{"compound": "PtS", "space_group": "P4₂/mmc, No. 131", "system": "ε_biax = +0.75% in the (001) plane", "method": "r2SCAN meta-GGA", "remark": "doubtful", "directionally averaged hole effective mass (harmonic mean) [m0]": 0.460}
{"compound": "GaCuSeS", "space_group": "P4̄, No. 81", "method": "r2SCAN meta-GGA", "directionally averaged hole effective mass (harmonic mean) [m0]": 0.377}
{"compound": "Pd2AuTe6", "space_group": "P-31m", "system": "+1.2% biaxial strain in the (0001) plane", "method": "r2SCAN+rVV10", "average volume per atom [Å3/atom]": 25}
{"compound": "coesite (SiO₂)", "system": "ε_biax = -1.6% in the (010) plane", "measured": "unstrained SiO2 (C2/c): volume = 11.38 Å³/atom (diffraction)", "method": "Vashishta (force field)", "average volume per atom [Å3/atom]": 12}
{"compound": "Hg₆STe₅", "space_group": "P3m1, No. 156", "method": "rSCAN", "R(589 nm) [%]": 33.37, "refractive index at 589 nm": 3.489, "k at 589 nm": 0.890, "refractive index at 193 nm": 1.501, "k at 193 nm": 1.954}
{"compound": "Cu₂Cr₄CN", "space_group": "Pmm2, No. 25", "method": "DFT (PBEsol)", "longest C–neighbour distance in the first coordination sphere [angstrom]": 1.971}
{"compound": "TiSnPb₂O₆", "space_group": "Fm3̄m, No. 225", "system": "+2.25% equibiaxial strain in (001), other strain components zero", "method": "r2SCAN meta-GGA", "E(ε) − E(0) [meV atom⁻¹]": 15.09, "average in-plane normal stress (+ tensile, − compressive) [GPa]": 8.292}
{"compound": "CoLaSi₂", "space_group": "Cmcm, No. 63", "method": "SevenNet-0 (machine-learned potential)", "average volume per atom [Å3/atom]": 18}
{"compound": "Bi₄Ta₃", "space_group": "I4/mmm, No. 139", "method": "MS2", "average DOS within approximately ±0.2 eV of the Fermi level [states/eV per atom]": 0.895}
{"compound": "CoFeSi", "space_group": "P6₃/mmc, No. 194", "method": "DFT (PBEsol)", "second-order elastic constant C13 [GPa]": 103.8, "second-order elastic constant C33 [GPa]": 386.5, "second-order elastic constant C44 [GPa]": 40.74, "maximum site-projected spin moment [μB]": 1.897, "Poisson's ratio from the Hill-averaged bulk and shear moduli": 0.355, "vL (polycrystal) [km s⁻¹]": 6.495}
{"compound": "ordered Ba₀.₅Ca₀.₅Cu₄Sb₂", "space_group": "C2/m, No. 12", "method": "DFT (PBEsol)", "computed E_gap [eV]": 0.0}
{"compound": "CuPbSeF", "space_group": "P4/nmm, No. 129", "method": "r2SCAN+D3(BJ)", "enthalpy of formation [eV/atom]": -1.2}
{"compound": "Ti₂MgHfSb₂", "space_group": "I4mm, No. 107", "method": "HSEsol", "computed E_gap [eV]": 0.0}
{"compound": "Ni₁₂Pd₃Fe", "space_group": "P4/mmm, No. 123", "method": "DFT (PBEsol)", "average DOS within approximately ±0.4 eV of the Fermi level [states/eV per atom]": 1.326, "spin polarisation in the vicinity of the Fermi level [%]": -58.95, "maximum site-projected spin moment [μB]": 2.805}
{"compound": "CI4", "space_group": "I-42m", "method": "DD-r2SCANH+SOC", "computed E_gap [eV]": 2.9}
{"compound": "Li3MgRh4Zn4", "space_group": "Cm", "method": "DFT-LDA", "computed E_gap [eV]": 0.0}
{"compound": "CoTa", "space_group": "Pm3̄m, No. 221", "system": "ε_biax = -1% in the (001) plane", "method": "r2SCAN meta-GGA", "remark": "not the ground state", "average volume per atom [Å3/atom]": 14}
{"compound": "BSiAsN₄", "space_group": "R3, No. 146", "method": "DFT (PBEsol)", "remark": "doubtful", "electron effective mass [m0]": 0.92}
{"compound": "Cr₄BC", "space_group": "I422, No. 97", "system": "ε_biax = +0.8% in the (001) plane", "method": "M11-L", "computed E_gap [eV]": 0.0}
{"compound": "ScSiSe₃", "space_group": "P3̄1m, No. 162", "method": "DFT-LDA", "second-order elastic constant C33 [GPa]": 34.49, "second-order elastic constant C44 [GPa]": 9.14, "Poisson's ratio from the Hill-averaged bulk and shear moduli": 0.244}
{"compound": "Au₃Ta", "space_group": "Fm3̄m, No. 225", "method": "EAM (force field)", "average volume per atom [Å3/atom]": 18}
{"compound": "Bi₂Au₂O₂SSe", "space_group": "P4mm, No. 99", "method": "revM11", "computed Eg^dir [eV]": 5.641}
{"compound": "Al₅Mn₂Sc", "space_group": "I4/mmm, No. 139", "system": "ε_biax = +1.6% in the (001) plane", "method": "SCAN", "magnetic moment per atom [μB per atom]": 0.0}
{"compound": "CI₃F", "space_group": "Pnma, No. 62", "system": "under 4.5 GPa", "method": "r2SCAN+D3(BJ)", "computed Eg^dir [eV]": 1.851}